formula	space group	case	functional	remark	ΔHf [eV atom⁻¹]	measured
anduoite (ruthenium diarsenide)	-	-	vdW-DF2	-	-0.20	-
LiSrAl3N4	P-1	-	HSE06	-	-1.24	-
cubic Yb₂CdS₄	Fd3̄m, no. 227	-	revPBE+D3	-	-1.43	-
cubic GdAl₂	Fd3̄m, no. 227	-	LDA	-	-0.55	-
SrIn2O4	Pnma	-	rev-vdW-DF2	-	-2.13	-
antigorite m = 17 (Mg₄₈Si₃₄O₈₅(OH)₆₂)	-	-	RPBE	-	-2.12	formation enthalpy = -70942 kJ/mol (antigorite, 298 K, natural sample A, slight iron content, drop solution calorimetry)
monoclinic cadmium metasilicate	-	-	PBE0	-	-2.24	formation enthalpy = -1189 kJ/mol (monoclinic, 298 K)
PtSe2	P-3m1	-	BEEF-vdW	-	-0.35	-
T′-Nd2CuO4	I4/mmm	-	LAK	-	-2.87	-
α-MnS	Fm-3m	-	OFR2	-	-0.71	formation enthalpy = -214 kJ/mol, or -1.11 eV/atom (298 K, thermochemical tables)
orthorhombic Mg₂Cu	Fddd, no. 70	on the r2SCAN structure	RPA	-	-0.10	formation enthalpy = -28.65 kJ/mol (calorimetry)
cubic double perovskite barium magnesium tungstate	-	-	BLYP	-	-2.87	-
hexagonal VCo₃	P6₃/mmc, no. 194	-	vdW-DF-cx	-	-0.21	-
tetragonal Ru₂Ge₃	P4̄c2, no. 116	-	r2SCAN+D3	-	-0.35	-
tetragonal strontium carbide	-	-	PET-OMATPES (a learned potential that was trained on r2SCAN), at its own relaxed structure and not DFT's	-	-0.14	formation enthalpy = -18 kcal/mol (298 K)
monoclinic K₃Cr₂P₃S₁₂	P2₁/c, no. 14	-	revTPSS	it relaxed far from the starting structure	-0.77	-
mullite-type Bi₂Ga₄O₉	-	-	vdW-DF2	-	-1.76	-
Na2IrO3	C2/m	-	rev-vdW-DF2	-	-1.32	-
rhombohedral perovskite cesium germanium bromide	-	-	r2SCAN0	-	-1.27	-
lacunar spinel GaNb₄S₈	-	-	SCAN	-	-1.18	-
orthorhombic Ba₅(BO₃)₃F	Pnma, no. 62	-	revPBE+D3	-	-2.91	-
tetragonal CeRhIn₅	P4/mmm, no. 123	-	HSE06+D3	-	-0.66	-
delta-tantalum nitride	Fm3̄m, no. 225	-	BEEF-vdW, with its ensemble's spread	-	-0.74	TaN (hexagonal): formation enthalpy = -251 kJ/mol (298 K)
cubic calcium zirconate	-	-	revPBE+D3	-	-3.12	CaZrO3 (perovskite, Pnma): formation enthalpy = -1766.9 kJ/mol, or -3.6625 eV/atom (298.15 K)
rock-salt SrSe	Fm-3m	-	BEEF-vdW	-	-2.14	formation enthalpy = -385.8 kJ/mol, or -1.999 eV/atom (298 K)
CsCl-type LaAg	Pm-3m	-	HSE06	-	-0.28	-
wurtzite gallium nitride	-	-	r2SCAN+rVV10	-	-0.71	formation enthalpy = -37.7 kcal/mol (standard heat of formation extracted from N2 equilibrium pressure curve, equilibrium N2 pressure)
alpha-tin monosulfide	Pnma, no. 62	-	PBE	-	-0.45	formation enthalpy = -100 kJ/mol (298 K)
diaspore (aluminum oxyhydroxide)	Pnma, no. 62	-	LAK	-	-2.49	formation enthalpy = -1000 kJ/mol (α, orthorhombic, 298.15 K)
CsCl-type ZrIr	-	-	revPBE	-	-0.78	-
orthorhombic AgCd₂GaS₄	Pmn2₁, no. 31	-	vdW-DF-cx	-	-0.56	-
orthorhombic Sr(OH)₂ (strontium hydroxide)	Pnma, no. 62	-	PBE+D3	-	-1.91	formation enthalpy = -959.4 kJ/mol (298 K)